DFT results

* A15 Nb₃Ir, (310)-oriented surface: r2SCAN+rVV10 work function 4.16 eV
* monoclinic In3 Pd1 Sr2 [Cm], (201̄)-oriented surface: r²SCAN adsorption energy of whole CH4 in r2SCAN -0.16 eV
* cubic Mn1 O6 Sr2 Ti1 [Fm3̄m]: a learned potential, on slabs that it relaxed and DFT didn't mean surface energy of the equilibrium shape, from slabs that a learned potential relaxed and DFT didn't 1.45 J/m², share of the equilibrium shape on its main form of face, from slabs that a learned potential relaxed and DFT didn't 49 %, flatness of the equilibrium shape, from slabs that a learned potential relaxed and DFT didn't 1, elongation of the equilibrium shape, from slabs that a learned potential relaxed and DFT didn't 1, sphericity of the equilibrium shape, from slabs that a learned potential relaxed and DFT didn't 0.98
* Lu7CoW8O32 [C2]: r2SCAN+U volume 11.8 Å³ per atom
* La2FeO5 [P21/c], (10-2) surface: r²SCAN surface energy 0.53 J/m²
* tetragonal Bi2 Ni1 O6 [P4₂/mnm]: r2SCAN+U+rVV10 calculated least direct gap 0.16 eV, calculated band gap with spin-orbit coupling 0.12 eV
* orthorhombic Al2 Si2 Sr3 [Immm]: r²SCAN density 3.16 g/cm³, energy above competing phases -42 meV/atom, cohesive energy 3.61 eV/atom, states at Fermi level 0.27 per eV per atom
* cubic Li4 O8 Sn3 [P4₁32]: r²SCAN net moment 0.00 μB per atom
* skippenite (Bi2TeSe2) [R-3m]: r2SCAN+rVV10 shear modulus 20 GPa, Young's modulus 49 GPa
* triclinic Ag4 Al2 Zn3 [P1̄]: r²SCAN volume 15.7 Å³ per atom
* rock-salt ZrN: r²SCAN mean linear thermal expansion at 300 K in the full quasi-harmonic approximation by r2SCAN 6.9 10⁻⁶/K, share of the positive part of the expansion at 300 K that modes with a negative Grüneisen parameter cancel, by r2SCAN 0.00 % [expt.: linear thermal expansion coefficient 7.24 10⁻⁶/K (293 to 1373 K, 4.4% porosity)]
* monoclinic H6 Na1 Ni3 [C2/m]: r²SCAN net moment 0.00 μB per atom
* Ga2GeO5 [Pnnm], (001) surface: r2SCAN+rVV10 semilocal ionisation energy 7.17 eV, semilocal electron affinity 3.90 eV
* orthorhombic Ag1 In1 S2 [Pna2₁], Fe incorporated on the In sublattice (FeIn): the study of a defect (r2SCAN, against HSE06's band edges) defect's formation energy in mid-gap, under the growth that favours it 0.30 eV
* ScPd [Pm-3m]: r²SCAN energy of formation -0.91 eV per atom [expt.: formation enthalpy -178 kJ/mol (give or take 0.023, by direct synthesis calorimetry)]
* SiO2 [P6222], temperature: 300: PET-OMAD, anharmonic (SCPH), on a structure that the potential relaxed and DFT didn't lowest static frequency in the superlattice at 300 K by SCPH in a learned potential -47 cm⁻¹, static frequency of the softest mode that doubles the cell at 300 K by SCPH in a learned potential -25 cm⁻¹, anharmonicity σ, with zero-point motion, at 300 K by SCPH in a learned potential 0.23, temperature from which it is stable by SCPH in a learned potential 1140 K, anharmonicity σ, without zero-point motion, at 300 K by SCPH in a learned potential 0.25
* monoclinic Ba6 Na2 O15 Si4 [P2₁/c]: r²SCAN energy of formation -3.11 eV per atom
* orthorhombic Ga4 O7 Sn1 [Pmn2₁]: r²SCAN volume 14.6 Å³ per atom
* cubic Mn1 Nb1 [Pm3̄m], (110)-oriented surface, no spin: r²SCAN surface energy 2.95 J/m²
* triclinic Fe8 O32 P7 Ta1 [P1], (101)-oriented surface: r2SCAN+U (remark: perhaps lowered by a distortion) surface energy 0.58 J/m²
* monoclinic Au2 Cd1 Ge1 Se3 Te1 [Cm]: r2SCAN+rVV10 density 7.40 g/cm³, energy above competing phases 147 meV/atom, cohesive energy 3.12 eV/atom
* Sc2TiO5 [Cmc21], Cu on Ti's site: the study of a defect (r2SCAN, against HSE06's band edges) defect's formation energy in mid-gap, under the growth that favours it 1.88 eV
* monoclinic Ga1 La5 [C2/m], (100)-oriented surface: r²SCAN surface energy 0.69 J/m²
* orthorhombic Bi3 O1 Sr5 [Pnma]: r²SCAN net moment 0.00 μB per atom
* triclinic Cl48 Cs8 Ir1 K8 Pb15 [P1]: r2SCAN+rVV10 energy of formation -1.74 eV per atom
* Pb15CdTe16 [Im-3m]: HSEsol calculated band gap 0.77 eV
* Sm2(CN2)3 [C2/m]: r2SCAN+rVV10 density 4.74 g/cm³, energy above competing phases -272 meV/atom
* Ni4GaGe [Cmcm]: r²SCAN energy of formation -0.24 eV per atom
* orthorhombic CaCl₂ [Pnnm]: r²SCAN volume 28.1 Å³ per atom [expt.: volume 28.09 Å³/atom (diffraction)]
* α-GaGeTe: the RPA on parting layers (on PBEsol's orbitals, with r2SCAN+D4's spacing and relaxation) exfoliation energy by the RPA 14.4 meV/Å²
* ZrTaOs [Imma]: r²SCAN shear modulus 85 GPa, Young's modulus 225 GPa
* triclinic Bi5 Na1 O8 [P1̄]: HSE calculated least direct gap 3.63 eV, density 7.52 g/cm³, energy above competing phases 13 meV/atom